At the r2SCAN+rVV10 level, fluorite calcium fluoride shows a volume of 13.2 Å^3/atom. Measurements on CaF2 (Fm-3m) find a volume of 13.59 Å³/atom (298 K, diffraction).

At the PET-OMat-S (machine-learned potential) level, Ni2Sn3 [P-3m1] shows a volume of 19.5 Å^3/atom.

According to MACE-MPA-0 (machine-learned potential), yttrium platinum borocarbide [No. 139] has a volume of 13.1 Å^3/atom.

According to HSE06, Pb2Hg2S3Se [R3m] has a volume of 25.5 Å^3/atom.